PBEsol gives MnCoZn$_4$ (P4/mmm) (uniaxial strain ε = -2% along [100]) a net magnetic moment of 0.45 μB per atom.

LDA predicts that CaMn$_2$P$_2$ (P-3m1) (+1.5% [0001] uniaxial strain, lateral dimensions fixed) has a net magnetic moment of 0.83 μB per atom.

r2SCAN gives MnGe$_4$ (Im-3m) a net magnetic moment of 0.70 μB per atom.

PBEsol+SOC predicts that Hf$_4$CoAg (P4/mmm) has a net magnetic moment of 0.08 μB per atom.

HSE03 gives epsilon-tetramanganese nitride (under 6 GPa) a net magnetic moment of 3.05 μB per atom. As measured, Mn4N (Pm-3m) at ambient pressure has a saturation moment per atom of 0.228 μB (powder, 77 K, Faraday balance).

PBEsol+SOC gives CrBr2Cl (P1) a net magnetic moment of 0.75 μB per atom.

PBEsol gives AgCuF6 (P312) a net magnetic moment of 0.00 μB per atom.

r2SCANh predicts that nickelous oxide (R-3m) (uniaxial strain ε = -2% along [1-100]) has a net magnetic moment of 0.00 μB per atom.

HSE06 gives Ba$_2$Cu$_2$CoO$_2$Se$_2$ (I4/mmm) a net magnetic moment of 0.29 μB per atom.

MS-PBEl predicts that Sc$_2$TiZn$_6$ (P6/mmm) has a net magnetic moment of 0.14 μB per atom.

MS-B86bl predicts that HgRhNiIn (F-43m) (fixed MgRhNiIn cell) has a net magnetic moment of 0.02 μB per atom.

PBEsol predicts that AuFeI4 (I-4) (remark: not the ground state) has a net magnetic moment of 0.81 μB per atom.